Simulation summary

* Si2N2O (Cmc21), +1.2% biaxial strain in the (010) plane: PBE+D4 volume 12.1 A^3/atom; vs measured: unstrained Si2N2O (Cmc21): volume 11.81 Å³/atom (diffraction)
* 4H-SiC (P6₃mc, hexagonal), input structure in space group P63mc: rev-vdW-DF2 volume 10.4 A^3/atom; vs measured: SiC (R3m): volume 10.33 Å³/atom (diffraction)
* cubic BaSrZrSnO₆ (F4̄3m, cubic), +1.6% equibiaxial strain in (001): MACE-MPA-0 (machine-learned potential) volume 15.0 A^3/atom
* monoclinic Ag₃Cu₃Al₂ (Pm, monoclinic): PET-OMat-S (machine-learned potential) volume 14.8 A^3/atom